At the r2SCAN+U level, triclinic Ga$_{2}$Cr$_{3}$O$_{8}$ (P1) shows an atomic volume of 9.8 Å³ per atom.
According to r2SCAN+rVV10, tetragonal Rb$_{2}$SnO$_{2}$F$_{2}$ (I4/mmm) has an atomic volume of 16.5 Å³ per atom.
At the r2SCAN+rVV10 level, rhombohedral Sr$_{3}$Pb$_{4}$Te$_{7}$ (R3) shows an atomic volume of 35.6 Å³ per atom.
At the r²SCAN level, cubic Ca$_{3}$N$_{2}$ (Ia$\bar{3}$) shows an atomic volume of 18.5 Å³ per atom.
According to r2SCAN+rVV10, KSbO3 (R-3) has an atomic volume of 15.2 Å³ per atom. In experiments on it, the volume is 15.11 Å³/atom (diffraction).
At the PBE level, CeRu2Si2 (I4/mmm) shows an atomic volume of 17.2 Å³ per atom. When CeRu2Si2 (I4/mmm) is measured, the volume is 17.15 Å³/atom (diffraction).
At the r²SCAN level, tetragonal KEu$_{2}$Ta$_{3}$O$_{10}$ (P4/mmm) shows an atomic volume of 14.6 Å³ per atom.
According to HSEsol, tetragonal RbAgSe$_{2}$ (P4/mbm) has an atomic volume of 29.2 Å³ per atom.
According to r2SCAN+U, RaBaFeWO6 (I-4m2) has an atomic volume of 13.9 Å³ per atom.
At the PBE level, Ti2SbS (P63/mmc) shows an atomic volume of 17.9 Å³ per atom.
According to PBEsol, trigonal ZnBe$_{2}$N$_{2}$ (P$\bar{3}$m1) has an atomic volume of 8.3 Å³ per atom.
According to r2SCAN+U, rhombohedral V$_{4}$O$_{7}$F$_{6}$ (R3) has an atomic volume of 14.0 Å³ per atom.